First-principles data

When SbSBr (Pnma) is measured, a = 8.2, b = 3.95, c = 9.7 Å (diffraction, on the paper's own axes). When unstrained SbSBr (Pnma) is measured, the density is 4.94 g/cm³ (298 K, X-ray). According to PBE+D3(BJ), SbSBr (Pnma) (+1.2% biaxial strain in the (100) plane) has a lattice parameter a of 8.108 Å, a b of 3.980 Å, a unit-cell edge length c of 9.852 Å, a volumetric mass density of 4.884 g cm⁻³, a mean NN distance of 2.659 Å and a shortest Sb–neighbor distance in the first coordination shell of 2.513 Å.